DFT results

With rev-vdW-DF2, we obtain for WNbSe3Te (space group P3m1) (biaxially strained by +2% in the (0001) plane) an average volume per atom of 23.0 A^3/atom.
With PET-OMAD-S (machine-learned potential), we obtain for TiTaGe2 (space group Cmmm) (at p = 5 GPa) an average volume per atom of 15.5 A^3/atom.
Calculations on Ca2RhO4 (space group Cmce) with r2SCAN meta-GGA yield an average volume per atom of 12.4 A^3/atom.
Calculations on Cs2Tl2Br3Cl3 (space group Fmm2) (uniaxially strained by +0.8% along [010]) with DFT (PBEsol) yield an average volume per atom of 36.1 A^3/atom.
Calculations on Ba2CuB2O6 (space group R-3m) (at p = 12 GPa) with DFT (PBE) yield an average volume per atom of 11.5 A^3/atom. Experimentally, Ba2CuB2O6 (Pnma) at ambient pressure has a volume of 14.30 Å³/atom (diffraction).
With PET-OMat-S (machine-learned potential), we obtain for HgMg5Se2Te4 (space group P3m1) an average volume per atom of 32.5 A^3/atom.
With DFT (PBE), we obtain for Ba2SnTiO6 (space group P4/mmm) (biaxially strained by +0.5% in the (110) plane) an average volume per atom of 14.0 A^3/atom.
With MACE-MPA-0 (machine-learned potential), we obtain for HfTaNb2C4 (space group C2/m) (-3% biaxial strain in the (001) plane) an average volume per atom of 11.1 A^3/atom.
With DFT (PBE), we obtain for HfPtSi (space group F-43m) (uniaxially strained by +1% along [001]) an average volume per atom of 19.0 A^3/atom. Experimentally, unstrained HfPtSi (Pnma) has a volume of 15.91 Å³/atom (diffraction).
Calculations on In3AlN4 (space group Cm) with GFN1-xTB (tight binding) yield an average volume per atom of 16.1 A^3/atom.
Calculations on AuAgBrI (space group P3m1) with PBE+D3(BJ) yield an average volume per atom of 28.4 A^3/atom.
Calculations on ordered In0.5Ga0.5Te (space group P4/mmm) with PET-MAD-S 1.6 (machine-learned potential) yield an average volume per atom of 27.8 A^3/atom.
With MACE-MPA-0 (machine-learned potential), we obtain for Ti6IrCu (space group Pm-3) an average volume per atom of 15.4 A^3/atom.
With DFT (PBEsol), we obtain for magnesium metagermanate ilmenite an average volume per atom of 9.8 A^3/atom. When it is measured, the volume is 9.67 Å³/atom (diffraction).
With DFT (PBE), we obtain for InAsAlN3 (space group P21) an average volume per atom of 13.7 A^3/atom.
Calculations on ordered Sn0.5Ge2.5N4 (space group R-3m) (uniaxially strained by -1% along [1-100]) with PET-OMat-S (machine-learned potential) yield an average volume per atom of 10.7 A^3/atom.